{"formula": "BaLaCuTeSe2", "sg": "No. 63", "xc": "HSE06 hybrid DFT", "computed minimum vertical gap between the valence and conduction bands [eV]": 1.85, "ρ [g/cm^3]": 5.55}
{"formula": "Tl2Cd2Te3", "sg": "No. 12", "xc": "r2SCAN meta-GGA", "computed minimum vertical gap between the valence and conduction bands [eV]": 0.87}
{"formula": "Na3TaSe4", "sg": "No. 4", "xc": "r2SCAN+rVV10", "computed minimum vertical gap between the valence and conduction bands [eV]": 2.51}
{"formula": "anatase-type SnO2", "sg": "No. 141", "measured": "SnO2 (P42/mnm): density 6.95 g/cm³ (298 K); SnO2 (tetragonal, P42/mnm): band gap 3.6 eV", "xc": "HSE06 hybrid DFT", "computed minimum vertical gap between the valence and conduction bands [eV]": 3.95, "ρ [g/cm^3]": 6.17, "E_compound − E_competing phases [meV/atom]": 66}
{"formula": "CaFeF6", "sg": "No. 2", "xc": "r2SCAN+U", "computed minimum vertical gap between the valence and conduction bands [eV]": 0.77}
{"formula": "CoMn2OsO6", "sg": "P1", "xc": "r2SCAN+U", "computed minimum vertical gap between the valence and conduction bands [eV]": 1.04}
{"formula": "ZnMnCrO4", "sg": "No. 15", "xc": "HSE06 hybrid DFT", "computed minimum vertical gap between the valence and conduction bands [eV]": 2.81}
{"formula": "K3P7", "sg": "No. 160", "xc": "HSE06 hybrid DFT", "computed minimum vertical gap between the valence and conduction bands [eV]": 3.05}
{"formula": "matlockite (PbClF)", "measured": "band gap 5.2 eV (single crystal, reflection spectroscopy), density 7.05 g/cm³ (tetragonal, 298 K)", "xc": "HSE06 hybrid DFT", "computed minimum vertical gap between the valence and conduction bands [eV]": 4.57, "ρ [g/cm^3]": 7.00, "E_compound − E_competing phases [meV/atom]": -30}
{"formula": "Ca2MnOsO6", "sg": "P21/c", "xc": "r2SCAN+U", "computed minimum vertical gap between the valence and conduction bands [eV]": 0.38}
{"formula": "Lu2CdSe4", "sg": "No. 227", "measured": "density 6.76 g/cm³ (spinel, X-ray density)", "xc": "HSE06+D3", "computed minimum vertical gap between the valence and conduction bands [eV]": 1.49, "ρ [g/cm^3]": 6.90, "E_compound − E_competing phases [meV/atom]": -5}
{"formula": "Pb2ZnF6", "sg": "No. 225", "xc": "HSE06 hybrid DFT", "computed minimum vertical gap between the valence and conduction bands [eV]": 4.96}
{"formula": "NaLiCrO4", "sg": "No. 63", "xc": "r2SCAN meta-GGA", "computed minimum vertical gap between the valence and conduction bands [eV]": 2.97}
{"formula": "HIO3", "sg": "P212121", "xc": "HSE06 hybrid DFT", "computed minimum vertical gap between the valence and conduction bands [eV]": 4.60}
{"formula": "K2GeBr6", "sg": "No. 225", "xc": "HSEsol", "computed minimum vertical gap between the valence and conduction bands [eV]": 1.65, "ρ [g/cm^3]": 3.83, "E_compound − E_competing phases [meV/atom]": 51}
{"formula": "Cs2NaAlF6", "sg": "No. 225", "xc": "r2SCAN+rVV10", "computed minimum vertical gap between the valence and conduction bands [eV]": 8.15}
{"formula": "Ra4SrO5", "sg": "No. 166", "xc": "HSE06 hybrid DFT", "computed minimum vertical gap between the valence and conduction bands [eV]": 3.25, "computed band gap including spin-orbit coupling [eV]": 3.10, "ρ [g/cm^3]": 8.09, "E_compound − E_competing phases [meV/atom]": 31}
{"formula": "Cr2(BO3)F3", "sg": "No. 13", "xc": "r2SCAN+U", "computed minimum vertical gap between the valence and conduction bands [eV]": 2.73}
{"formula": "Li3MnF5", "sg": "No. 9", "xc": "DFT (PBE)", "computed minimum vertical gap between the valence and conduction bands [eV]": 2.97}
{"formula": "SiBrF3", "sg": "R3m", "xc": "HSE06 hybrid DFT", "computed minimum vertical gap between the valence and conduction bands [eV]": 6.97, "ρ [g/cm^3]": 1.71, "E_compound − E_competing phases [meV/atom]": 21}
{"formula": "TlAuSe", "sg": "No. 63", "xc": "HSE06 hybrid DFT", "computed minimum vertical gap between the valence and conduction bands [eV]": 1.03}
{"formula": "MgInGaTe4", "sg": "I-4", "xc": "HSE06 hybrid DFT", "computed minimum vertical gap between the valence and conduction bands [eV]": 2.15}
{"formula": "MoSiN2S", "sg": "No. 156", "xc": "HSE06 hybrid DFT", "computed minimum vertical gap between the valence and conduction bands [eV]": 2.69}
{"formula": "orthorhombic BaSi2", "sg": "Pnma", "measured": "BaSi2 (Pnma): smallest direct gap 1.39 eV (film, 500 nm, 295 K, direct absorption edge from photocurrent spectrum)", "xc": "HSE06 hybrid DFT", "computed minimum vertical gap between the valence and conduction bands [eV]": 1.41}
{"formula": "BaO2H2(O2)", "sg": "No. 15", "xc": "HSE06 hybrid DFT", "computed minimum vertical gap between the valence and conduction bands [eV]": 5.46}
{"formula": "Ca2SeS", "sg": "No. 166", "xc": "HSE06 hybrid DFT", "computed minimum vertical gap between the valence and conduction bands [eV]": 3.95}
{"formula": "KAgSe", "sg": "No. 129", "xc": "HSE06 hybrid DFT", "computed minimum vertical gap between the valence and conduction bands [eV]": 1.42}
{"formula": "Cs2NaInSb2", "sg": "No. 72", "xc": "HSE06 hybrid DFT", "computed minimum vertical gap between the valence and conduction bands [eV]": 1.39}
{"formula": "Ba3CdTiN4", "sg": "No. 129", "xc": "r2SCAN meta-GGA", "computed minimum vertical gap between the valence and conduction bands [eV]": 0.61}
{"formula": "IrSeBr", "sg": "No. 62", "xc": "HSE06 hybrid DFT", "computed minimum vertical gap between the valence and conduction bands [eV]": 1.24}
{"formula": "TlTaO3", "sg": "No. 160", "xc": "HSE06 hybrid DFT", "computed minimum vertical gap between the valence and conduction bands [eV]": 2.32}
{"formula": "cubic BaCl2", "sg": "No. 225", "xc": "HSE06 hybrid DFT", "computed minimum vertical gap between the valence and conduction bands [eV]": 6.94}